We ran r²SCAN on Y<sub>24</sub>FeSi<sub>7</sub> (yttrium iron silicide) (space group #6) and found that its crystallographic density D<sub>x</sub> is 4.42 g cm⁻³, its formation energy with respect to competing phases is 38 meV atom⁻¹, its cohesive energy per atom is 4.68 eV atom⁻¹ and its Fermi-level density of states is 0.40 per eV per atom.
We ran HSE06 on LiMgScTeO6 (space group R3) and found that its calculated bandgap is 5.5 eV.
When NiAs-type vanadium monotelluride is calculated with r2SCAN+rVV10, the net spin moment is 0.0 μB per atom.
We ran r2SCAN+rVV10 on Ba<sub>2</sub>CuH<sub>5</sub> (barium copper hydride) (space group #40) and found that its crystallographic density D<sub>x</sub> is 4.43 g cm⁻³, its formation energy with respect to competing phases is -7 meV atom⁻¹ and its cohesive energy per atom is 3.06 eV atom⁻¹.
We ran r²SCAN on Hf6Rh7Al16 (space group Fm-3m) and found that its crystallographic density D<sub>x</sub> is 8.10 g cm⁻³, its formation energy with respect to competing phases is -30 meV atom⁻¹, its cohesive energy per atom is 5.47 eV atom⁻¹ and its Fermi-level density of states is 0.55 per eV per atom.
We ran r²SCAN on C1 N1 Ti1 V1 (space group #160) and found that its calculated bandgap is 0.0 eV.
We ran r²SCAN on KThPt4 (space group F-43m) and found that its V/N is 19 Å³/atom.
When CaEu<sub>2</sub>As<sub>4</sub> (calcium europium arsenide) (space group #43) is calculated with r2SCAN+rVV10, the crystallographic density D<sub>x</sub> is 6.06 g cm⁻³, the formation energy with respect to competing phases is 13 meV atom⁻¹, the cohesive energy per atom is 3.95 eV atom⁻¹ and the Fermi-level density of states is 0.41 per eV per atom.
When KZr<sub>3</sub>Te<sub>2</sub> (potassium zirconium telluride) (space group #123) is calculated with r²SCAN, the V/N is 26 Å³/atom.
We ran HSE06 on Ga1 Mg2 N4 P1 (space group #31) and found that its N<sub>v</sub>*K* (electrons, HSE06) is 1, its smallest principal electron effective mass (HSE06) is 0.24 mₑ, its m<sub>e</sub>* (HSE06, heaviest direction) is 0.45 mₑ, its smallest HSE06-calculated vertical energy difference between the electron band and the next band near the CB edge is 1.41 eV, its assured HSE06 conduction-band complexity factor is 1 and its assured conduction-band density of states effective mass at the HSE06 level is 0.34 mₑ.
We ran an estimate of Ce³⁺'s light (PBEsol ΔSCF and a learned potential's force constants, scaled to measurement) on GdLu2H3O3 (space group I-4m2) and found that its predicted energy of the 5d–4f luminescence of Ce³⁺ is 2.09 eV.
When CoRh<sub>2</sub>Zn intermetallic (space group #225) is calculated with r²SCAN, the B<sub>0</sub> is 209 GPa.
When YAlSi (yttrium aluminum silicide) (space group #63) is calculated with r²SCAN, the net spin moment is 0.0 μB per atom.
When SrPd intermetallic (space group #225) (without spin polarization) is calculated with r²SCAN, the formation enthalpy is -0.4 eV atom⁻¹.
We ran r²SCAN on Ta2Au6Al (space group C2/m) and found that its V/N is 17 Å³/atom.
We ran r²SCAN on Zr<sub>3</sub>Co<sub>4</sub>Ge<sub>4</sub> (zirconium cobalt germanide) (space group #71) and found that its crystallographic density D<sub>x</sub> is 8.03 g cm⁻³, its formation energy with respect to competing phases is -10 meV atom⁻¹, its cohesive energy per atom is 5.28 eV atom⁻¹ and its Fermi-level density of states is 0.39 per eV per atom.
We ran r²SCAN on Al1 Li1 Mg1 S4 Zn1 (space group #7) and found that its crystallographic density D<sub>x</sub> is 2.56 g cm⁻³, its formation energy with respect to competing phases is 9 meV atom⁻¹ and its cohesive energy per atom is 3.91 eV atom⁻¹.
We ran r²SCAN on the (310) surface plane of Fe<sub>2</sub>Pd<sub>5</sub>Pt<sub>2</sub> intermetallic (space group #12) and found that its specific surface energy is 1.7 J m⁻².
We ran r2SCAN+rVV10 on In1 Sb1 Se3 (space group #62) and found that its crystallographic density D<sub>x</sub> is 5.80 g cm⁻³, its formation energy with respect to competing phases is -10 meV atom⁻¹ and its cohesive energy per atom is 3.20 eV atom⁻¹. Measurements on In1 Sb1 Se3 (α, orthorhombic) find a density of 6.16 g/cm³.
When a fluorine dopant on an oxygen site in Al2 O7 Si2 (space group #15) is calculated with the study of a defect (r2SCAN, against HSE06's band edges), the mid-gap defect formation energy in the most favourable chemical-potential limit is 0.71 eV.
When the (210) surface of LaPt4Hg (space group F-43m) is calculated with r²SCAN, the specific surface energy is 1.5 J m⁻².
We ran r²SCAN on yttrium oxyhydroxide (YO(OH)) (space group #87) and found that its weighted surface energy γ̄ (Wulff shape) is 0.44 J m⁻², its fraction of the Wulff shape covered by the predominant {hkl} family is 77 %, its flatness of the equilibrium crystal shape is 1, its elongation of the Wulff shape is 2.57, its sphericity of the Wulff shape is 0.79 and its 5 nm particle formation energy is -2.715 eV atom⁻¹.
When Ag7 Bi8 Br48 Cs16 Rh1 (space group #87) is calculated with HSEsol (remark: the magnetic order is undecided), the largest local moment is 1.50 μ_B and the magnetisation μ<sub>0M</sub> is 0.01 T.
When BaAgCuGeS4 (space group C2) (carriers: holes) is calculated with HSE06 with spin-orbit coupling where it matters, at 300 K, the hole density-of-states effective mass (HSE06) is 0.63 mₑ.
When the (0001) surface plane of B2 O12 Te3 (space group #166) is calculated with r²SCAN, the specific surface energy is 0.0 J m⁻².
We ran r2SCANh on Ge6 In14 Pd1 S28 (space group #2) and found that its formation enthalpy is -0.6 eV atom⁻¹.
When Ga3 S2 Se1 (space group #63) is calculated with the study of doping limits (r2SCAN+rVV10, against HSE06's band edges), the p-type pinning level E<sub>pin</sub> − E<sub>VBM</sub> is -0.38 eV.
We ran r²SCAN on Ag3 Ge5 P6 (space group #217) and found that its net spin moment is 0.0 μB per atom.
We ran r²SCAN on a hydrogen interstitial in HfTaB<sub>4</sub> (hafnium tantalum boride) (space group #166) and found that its binding energy (BE) of one additional H atom is -0.60 eV, its volume occupied by a single inserted H atom is 1.3 Å3 and its change in total magnetic moment of the cell on adding one H atom is 0.00 μ_B.
When ordered Cs<sub>1.5</sub>K<sub>0.5</sub>TeO<sub>3</sub> (space group #150) is calculated with r2SCANh, the calculated bandgap is 4.6 eV.
When Ba2 Hg1 O6 Te1 (space group #12) is calculated with r²SCAN, the formation enthalpy is -1.9 eV atom⁻¹.
We ran r²SCAN on HfPt<sub>2</sub> intermetallic (space group #139) and found that its crystallographic density D<sub>x</sub> is 18.33 g cm⁻³, its formation energy with respect to competing phases is 69 meV atom⁻¹, its cohesive energy per atom is 7.02 eV atom⁻¹ and its Fermi-level density of states is 0.51 per eV per atom.